First-principles data

formula & space group & system & observed & functional & remark & result \\
\hline
BaSi2 & C2/m & - & BaSi2 (Pnma): formation enthalpy = -140 kJ/mol, or -0.484 eV/atom (powder, Knudsen effusion vapour pressures) & DFT (LDA) & doubtful: it includes the strain energy of another functional's geometry & formation energy -0.37 eV per atom \\
LiNbO3-type ZnSnO3 & R3c & C substituting for O, 1 in 24 & - & AK13 & - & net spin moment of the cell 1.999 μB; largest spin moment on one atom 0.819 μB \\